Calculated properties

Q: What does DFT-PBEsol give for Y9Zr4Rh4Sb13 [Imm2, no. 44]?
A: The theoretical density is 6.87 g/cm³ and the D(EF) is 0.12 per eV per atom.

Task: estimate the DFT-r2SCAN result for WReCo2B2 [Pmn21, no. 31].
Answer: theoretical density 14.21 g/cm³, energy relative to the most stable decomposition products 0 meV/atom, cohesion energy 6.53 eV/atom and D(EF) 0.46 per eV per atom

Q: What does DFT-r2SCAN give for EuPtIn2 [Cmcm, no. 63]?
A: The net magnetic moment μ is 1.77 μ_B/atom.

Task: estimate the DFT-r2SCAN result for GaAlSi2O6 [P1, no. 1].
Answer: net magnetic moment μ 0.00 μ_B/atom

Q: What does r2SCAN+U give for Li3Mn2O5 [P-1]?
A: The net magnetic moment μ is 0.70 μ_B/atom.

Q: What does DFT-r2SCAN give for AgRuCl6 [R-3, no. 148]?
A: The average volume per atom is 23.2 Å3/atom.

In the lab, NbSe2 (trigonal prismatic polymorph) shows a band gap of 0 eV (a metal, no gap).
Q: What does DFT-HSE06 give for 3R-NbSe2 [R3m]?
A: The calculated band gap Eg is 0.00 eV.

Task: estimate the DFT-r2SCAN result for Ca3La3Sb4 [Pmc21, no. 26].
Answer: theoretical density 4.94 g/cm³, energy relative to the most stable decomposition products 70 meV/atom, cohesion energy 4.02 eV/atom and D(EF) 0.50 per eV per atom

Q: What does DFT-r2SCAN give for RePt2Ag [R-3m]?
A: The theoretical density is 18.41 g/cm³, the energy relative to the most stable decomposition products is 129 meV/atom, the cohesion energy is 5.46 eV/atom and the D(EF) is 0.90 per eV per atom.

When Cr2F5 (C2/c) is measured, the volume is 12.85 Å³/atom (diffraction).
Task: estimate the r2SCAN+U result for chromium(II,III) fluoride [C2/m, no. 12].
Answer: average volume per atom 14.9 Å3/atom

Task: estimate the r2SCAN+rVV10 result for TlYBr4 [P2/c, no. 13].
Answer: formation energy per atom -1.72 eV/atom

Q: What does DFT-PBE give for Rh2MoO6 [P42/mnm, no. 136]?
A: The formation energy per atom is -1.24 eV/atom.

Task: estimate the DFT-r2SCAN result for Li5CuTe3 [Imm2, no. 44].
Answer: formation energy per atom -0.97 eV/atom

Q: What does DFT-HSE06 give for ZnHfO2F2 [P2/c, no. 13]?
A: The calculated band gap Eg is 5.91 eV.

Task: estimate the HSEsol result for Lu2O2IF [P4/nmm, no. 129].
Answer: calculated Eg (direct) 4.87 eV, calculated fundamental gap including spin–orbit effects 3.97 eV, theoretical density 8.35 g/cm³ and energy relative to the most stable decomposition products 22 meV/atom

Task: estimate the r2SCAN+U+rVV10 result for Mn7F18 [R-3, no. 148].
Answer: calculated Eg (direct) 0.69 eV

Q: What does DFT-PBE give for LiCr(CN2)2 [C2/c]?
A: The calculated Eg (direct) is 1.44 eV.

Q: What does G0W0@r2SCAN, before the exciton give for Cs2MgSiSe4 [I-42m, no. 121]?
A: The calculated G0W0 band gap without excitonic effects is 4.64 eV.

Task: estimate the r2SCAN+rVV10 result for Hf5CrTe2 [I4/mcm, no. 140].
Answer: net magnetic moment μ 0.00 μ_B/atom

Task: estimate the DFT-r2SCAN result for CaCrSiO5 [C2/c, no. 15].
Answer: largest local moment 1.68 μB, magnetic polarization J 0.27 T and magnetic energy difference ΔE = E_other − EFM (lowest-energy other order) 0.0 meV per magnetic atom

Task: estimate the r2SCAN+rVV10 result for LiRhZr2S6 [R-3, no. 148].
Answer: theoretical density 4.01 g/cm³, energy relative to the most stable decomposition products 58 meV/atom and cohesion energy 5.22 eV/atom

Task: estimate the DFT-r2SCAN result for SrCoH3 [Pm-3m, no. 221].
Answer: net magnetic moment μ 0.00 μ_B/atom

Task: estimate the rev-vdW-DF2 result for magnesium indium telluride [I-42m, no. 121].
Answer: formation energy per atom -0.45 eV/atom

Q: What does DFT-r2SCAN give for ReNiAs2 [P21/m, no. 11] (no spin)?
A: The average volume per atom is 14.8 Å3/atom.

Task: estimate the PBE linear response result for Mn2Ni3Ge3 [P63/mcm] (transition: Curie).
Answer: Curie-Weiss temperature from linear response -997 K

Q: What does r2SCAN+U give for FeAl3O6 [R32, no. 155]?
A: The average volume per atom is 8.9 Å3/atom.

Experimentally, Li2BaGeSe4 (I-42m) has a band gap of 2.4 eV (powder).
Task: estimate the HSEsol result for Li2BaGeSe4 [I-42m].
Answer: calculated band gap Eg 2.19 eV

Task: estimate the DFT-PBE result for Li2(N3)Cl [P21/m, no. 11].
Answer: average volume per atom 18.1 Å3/atom

Task: estimate the DFT-PBE result for BaAuP [I41md].
Answer: net magnetic moment μ 0.00 μ_B/atom

Q: What does DFT-r2SCAN give for Sc7Co2Te2 [Imm2, no. 44] (no spin)?
A: The shear modulus is 35 GPa and the E-modulus is 91.5 GPa.

Task: estimate the DFT-r2SCAN result for LiCo2FeS4 [Pc].
Answer: calculated Eg (direct) 0.64 eV

Q: What does DFT-r2SCAN give for Na4Ba2O(PO4)2 [I4/mmm, no. 139]?
A: The formation energy per atom is -2.53 eV/atom.